{"formula": "Sc6Lu2CN", "sg": "No. 225", "xc": "WC", "calculated bandgap [eV]": 0.00}
{"formula": "Ba2PbO4", "sg": "No. 55", "xc": "PBE0@PBE", "calculated bandgap [eV]": 3.24, "measured": "Ba2PbO4 (tetragonal, I4/mmm): band gap 1.7 eV (powder)"}
{"formula": "HfSiO4", "sg": "No. 65", "xc": "PW91", "calculated bandgap [eV]": 1.80, "measured": "HfSiO4 (amorphous): band gap 6.0 eV"}
{"formula": "cubic InP", "sg": "No. 216", "xc": "HSE06@PBE", "calculated bandgap [eV]": 1.08, "measured": "band gap 1.41 eV (zincblende, 0 K)"}
{"formula": "NbWTe4", "case": "two-dimensional crystal", "xc": "RPBE", "calculated bandgap [eV]": 0.00}
{"formula": "ordered Ga0.2In0.8P0.8As0.2", "sg": "No. 160", "xc": "HSE03", "calculated bandgap [eV]": 0.72}
{"formula": "Sc3Y2N5", "sg": "No. 71", "xc": "PBEsol", "calculated bandgap [eV]": 0.00}
{"formula": "Ba2Mn3As2O2", "sg": "No. 139", "case": "same cell size and shape as Ba2Zn3As2O2", "xc": "HSEsol", "calculated bandgap [eV]": 0.00}
{"formula": "Cu2PbGeSe4", "sg": "No. 82", "case": "biaxial ε_∥ = -3%, (001) plane", "xc": "PBE+D3(BJ)", "remark": "doubtful: the gap is so narrow that the bands may be crossed or inverted", "calculated bandgap [eV]": 0.05}
{"formula": "Bi3SbTe6", "sg": "Pm", "case": "-2.4% uniaxial strain along [100]", "xc": "SCAN", "calculated bandgap [eV]": 0.38}
{"formula": "ordered Hg0.5Zn0.5S", "sg": "No. 156", "case": "(0001) biaxial strain, ε_∥ = +1.6%, ε_⊥ = 0", "xc": "PBE0@PBE", "calculated bandgap [eV]": 1.93}
{"formula": "D022 TiAl3", "case": "biaxial ε_∥ = -1.5%, (001) plane", "xc": "LDA", "calculated bandgap [eV]": 0.00, "measured": "unstrained TiAl3 (phase not stated): band gap 0 eV (metallic, no gap)"}